DFT results

marrite (AgPbAsS$_3$) / MACE-MPA-0 (machine-learned potential) / volume 25 Å³/atom; vs experiment: volume = 22.90 Å³/atom (diffraction)
V7W6 [R-3m] / DFT (r2SCAN) / volume 14 Å³/atom
Y-Zn-Ga compound YZn$_2$Ga$_2$ [I4/mmm] / DFT-PBEsol / volume 18 Å³/atom
Ta-Mn-Nb-Ni compound Ta$_4$MnNb$_5$Ni$_2$ [C2/m] / hybrid DFT (HSE06) / volume 16 Å³/atom
ScCuSe2 [C2/m] / PET-OMAD-S (machine-learned potential) / volume 20 Å³/atom
Rh-Pd-Cu compound RhPd$_2$Cu$_5$ [I4/mmm] / DFT (r2SCAN) / volume 13 Å³/atom
YCuBi₂ [P4/nmm] / r²SCAN+D3(BJ) / volume 24 Å³/atom
Y-Ti-Cu-Pd compound YTiCu$_3$Pd$_3$ [Pm] / HSE12s / volume 15 Å³/atom